Computed values

CuBSeS in Cc by r2SCAN meta-GGA => calculated E_g^dir 1.65 eV
CsDyS4 in P4/nbm by r²SCAN+rVV10 (remark: 4f levels left out) => calculated E_g^dir 1.57 eV
ZnSc2S4 in Fd-3m by r2SCAN meta-GGA => calculated E_g^dir 0.93 eV; vs observed: optical gap 2.1 eV (spinel, optical absorption)
RbSH·H2O in Cmc21 by r²SCAN+rVV10 => calculated E_g^dir 4.17 eV
RaPb2I6 in C2/m by r²SCAN+rVV10 => calculated E_g^dir 3.00 eV, calculated SOC-corrected band gap 2.23 eV
Pb2HgO2Br2 in C2/m by r²SCAN+rVV10 => calculated E_g^dir 2.72 eV, calculated SOC-corrected band gap 2.19 eV
LaS2 in Pnma by r2SCAN meta-GGA => calculated E_g^dir 1.47 eV
beta-SnS in Cmcm by r²SCAN+rVV10 => calculated E_g^dir 0.91 eV, calculated SOC-corrected band gap 0.28 eV; vs observed: SnS (Pnma): band gap 1.06 eV (single crystal, 300 K, indirect, XPS and IPES); SnS (orthorhombic puckered-layer (Pmcn), Pnma): smallest direct gap 1.28 eV (300 K, polarized reflection/transmission)
U2O2Cl5 in Cmmm by r²SCAN+U => calculated E_g^dir 0.16 eV, calculated SOC-corrected band gap 0.13 eV
RuSiGe (Ge fraction 0.5) in P213, statistically disordered mixed crystal by HSE06 hybrid DFT => calculated E_g^dir 0.78 eV, calculated band gap bowing parameter 0.14 eV; vs observed: undoped RuSi0.5Ge0.5 (alloy, P213): band gap 0.2 eV (electrical transport)
CaMgGeO4 in Pnma by r2SCAN meta-GGA => calculated E_g^dir 4.46 eV
ZnAs2 in P43212 by r2SCAN meta-GGA => calculated E_g^dir 1.36 eV; vs observed: ZnAs2 (P21/c): band gap 0.92 eV
2H-BaNiO3 by r2SCAN meta-GGA => calculated E_g^dir 1.73 eV
Cs2Ge2Se5 in C2/c by r²SCAN+rVV10 => calculated E_g^dir 2.12 eV
PbSnIBr3 in Cmcm by r²SCAN+rVV10 => calculated E_g^dir 2.05 eV, calculated SOC-corrected band gap 1.49 eV
RbTlZrS3 in P21/m by r²SCAN+rVV10 => calculated E_g^dir 1.47 eV, calculated SOC-corrected band gap 1.47 eV